First-principles data

In<sub>2</sub>AgNi<sub>2</sub> (P3m1, trigonal); r2SCAN+rVV10; volume per atom: 17 Å3/atom
C6H4S4 (P21/c), at 3 GPa; r2SCAN+D3(BJ) (remark: without LO-TO splitting); maximum zone-center phonon frequency (no LO-TO splitting): 3248 cm-1
AgAlTe2 (I-42d), -1.5% biaxial strain in the (100) plane; HSE06; unit-cell parameter c: 11.92 angstrom; density: 5.325 g cm⁻³; nearest-neighbor distance averaged over all atoms: 2.665 angstrom; shortest Al–X distance (X in the first shell): 2.619 angstrom; maximum first-shell Al–neighbour separation r<sub>max</sub>: 2.623 angstrom; ε<sub>⊥</sub> (normal to the (100) plane): 1.812 % [observed: unstrained AgAlTe2 (chalcopyrite, I-42d): a = 6.309, c = 11.85 Å (298 K)]
C26H16 (P-1), at 1 GPa; r2SCAN+D3(BJ); b lattice parameter: 6.940 angstrom; unit-cell parameter c: 15.86 angstrom; density: 1.569 g cm⁻³; nearest-neighbor distance averaged over all atoms: 1.158 angstrom; shortest C–X distance (X in the first shell): 1.082 angstrom; maximum first-shell C–neighbour separation r<sub>max</sub>: 1.454 angstrom [observed: C26H16 (P-1): a = 6.292, b = 7.673, c = 16.424 Å (single crystal, 123 K, single-crystal X-ray diffraction, on the paper's own axes)]
PtFeSi (P6<sub>3</sub>/mmc, hexagonal); r2SCAN; lowest optical phonon frequency at Γ (imaginary shown as negative): -300.7 cm-1
NiCoFe<sub>2</sub> (P4/mmm, tetragonal); MACE-MPA-0 (machine-learned potential); lowest optical phonon frequency at Γ (imaginary shown as negative): 166.9 cm-1
CuAgRhY<sub>3</sub>Mg<sub>3</sub> (P-6, hexagonal); r2SCAN (remark: doubtful); D(E) averaged from about 0.2 eV below to about 0.2 eV above E<sub>F</sub>: 0.784 states/eV per atom
Pb4CdS2Se3 (R3m); r2SCAN; density: 7.657 g cm⁻³; nearest-neighbor distance averaged over all atoms: 2.965 angstrom; lattice parameter a: 4.238 angstrom; unit-cell parameter c: 51.96 angstrom; mean distance between the cadmium site and the 6 closest atoms: 2.854 angstrom
C<sub>2</sub>H<sub>18</sub>CdN<sub>2</sub>O<sub>12</sub>S<sub>2</sub> (P-1, triclinic), at 1.5 gigapascals; r2SCAN+D3(BJ); electron band mass: 0.86 m0
Co<sub>5</sub>Pt (P-62m, hexagonal); PBEsol; single-crystal elastic constant C11: 401.4 GPa; single-crystal elastic constant C12: 196.1 GPa; single-crystal elastic constant C13: 146.8 GPa; single-crystal elastic constant C33: 454.1 GPa; single-crystal elastic constant C44: 108.6 GPa; ν<sub>H</sub>: 0.301
TiS (P-6m2, hexagonal), (11-20) plane strained biaxially by +2.4%, remaining dimensions unchanged; r2SCAN; nearest-neighbor distance averaged over all atoms: 2.516 angstrom; shortest Ti–X distance (X in the first shell): 2.516 angstrom; maximum first-shell Ti–neighbour separation r<sub>max</sub>: 2.532 angstrom
ZnIr<sub>2</sub>Mn (P4/mmm, tetragonal); PBEsol+SOC (remark: not the ground state; doubtful); magnetic moment: 0.2 μB/atom